Computed values

Formula & Space group & System & Functional & Remark & Atomic volume [Å3/atom] & experiment \\
\hline
zinc-blende CdTe & F$\bar{4}$3m & P = 2 GPa & DFT-PBE & - & 34.2 & CdTe (F-43m) at ambient pressure: volume 34.01 Å³/atom (diffraction) \\
zircon-type ScAsO$_4$ & I4$_1$/amd & - & PET-OMAD-S (machine-learned potential) & - & 11.7 & - \\
Rb$_2$PtC$_2$ & P$\bar{3}$m1 & - & WC & - & 25.5 & volume 26.08 Å³/atom (diffraction) \\
Pb$_2$SnSe$_3$ & I4/mmm & - & MACE-MPA-0 (machine-learned potential) & - & 29.4 & - \\
LiPN$_2$ & I$\bar{4}$2d & P = 5 GPa & DFT-PBEsol & - & 9.0 & LiPN2 (I-42d) at ambient pressure: volume 9.31 Å³/atom (diffraction) \\
Al$_2$S$_3$ & Cc & - & DFT-PBEsol & doubtful & 21.2 & - \\
MoGeC2 & R3m & - & r2SCAN+SOC & - & 12.5 & - \\
BN & F-43m & -0.5% biaxial strain in the (001) plane & PBE+D3(BJ) & - & 5.8 & unstrained BN (F-43m): volume 5.91 Å³/atom (diffraction) \\
MgZnO$_2$ & P4/mmm & (001) biaxial strain, ε = -1.2% & rigid-ion Morse (force field) & - & 9.2 & - \\
TiPdGe & F-43m & - & PET-OMat-S (machine-learned potential) & - & 17.6 & TiPdGe (P-62m): volume 15.52 Å³/atom (293 K, diffraction) \\
cubic BAs & F-43m & +2.4% uniaxial strain along [111] & PBE+D3 & - & 14.0 & unstrained BAs (F-43m): volume 13.63 Å³/atom (diffraction) \\
CrB-type NiB & - & (100) biaxial strain, ε = -3.6% & CHGNet 0.3.0 (machine-learned potential) & - & 7.9 & unstrained NiB (Cmcm): volume 8.02 Å³/atom (diffraction) \\
V & Im$\bar{3}$m & P = 12 GPa & DFT (r2SCAN) & - & 12.7 & V (Im-3m) at ambient pressure: volume 13.85 Å³/atom (300 K, diffraction) \\
cubic Laves phase Au$_2$Bi & - & - & DFT (r2SCAN) & - & 21.6 & volume 20.87 Å³/atom (diffraction) \\
Pt2Al3 & P-3m1 & - & MACE-MPA-0 (machine-learned potential) & - & 16.2 & - \\
Zn$_3$HgS$_4$ & P$\bar{4}$3m & - & DFT-PBEsol & - & 20.7 & - \\
NaNCO & R3m & (0001) biaxial strain, ε = -0.75% & DFT (r2SCAN) & - & 13.6 & unstrained NaNCO (R3m): volume 13.93 Å³/atom (diffraction) \\
BaCu2O2 & I4/mmm & - & PW91 & - & 14.2 & BaCu2O2 (I41/amd): volume 16.48 Å³/atom (diffraction) \\
Ta$_2$NbCN$_2$ & Amm2 & - & DFT (r2SCAN) & - & 11.6 & - \\
zinc-blende ZnS & F-43m & at 9 GPa & PBEsol+D3 & - & 17.5 & ZnS (F-43m) at ambient pressure: volume 19.78 Å³/atom (diffraction) \\
half-Heusler HfNiSn & F-43m & - & DFT-PBEsol & - & 18.3 & volume 18.77 Å³/atom (diffraction) \\
MgO & Fm-3m & -1% biaxial strain in the (001) plane & rigid-ion Morse (force field) & - & 9.4 & unstrained MgO (Fm-3m): volume 9.34 Å³/atom (diffraction) \\
In$_4$P$_3$As & I$\bar{4}$2m & - & DFT-PBEsol & - & 26.1 & - \\
In$_2$PAs & R$\bar{3}$m & - & PET-OMat-S (machine-learned potential) & - & 22.5 & - \\
ceria (CeO$_2$) & - & (001) biaxial strain, ε = -0.75% & MS2 & - & 13.1 & unstrained CeO2 (Fm-3m): volume 13.18 Å³/atom (298 K, diffraction) \\
antifluorite Na2S & Fm-3m & +1% biaxial strain in the (001) plane & rVV10 & - & 23.3 & unstrained Na2S (Fm-3m): volume 23.39 Å³/atom (diffraction) \\
CdAs$_2$ & I4$_1$22 & P = 1.5 GPa & DFT-PBE & - & 25.6 & - \\
CdCSe$_3$ & R$\bar{3}$c & - & DFT-PBE & - & 24.6 & - \\
InAl$_2$P$_3$ & I$\bar{4}$m2 & - & DFT (LDA) & - & 21.5 & - \\
CaRu$_2$P$_2$ & I4/mmm & - & DFT (LDA) & - & 15.3 & - \\
L12 Ag3Au & Pm-3m & - & MACE-MPA-0 (machine-learned potential) & - & 18.0 & - \\
cassiterite (SnO$_2$) & - & P = 8 GPa & PET-MAD-S 1.6 (machine-learned potential) & - & 11.6 & SnO2 (P42/mnm) at ambient pressure: volume 11.92 Å³/atom (diffraction) \\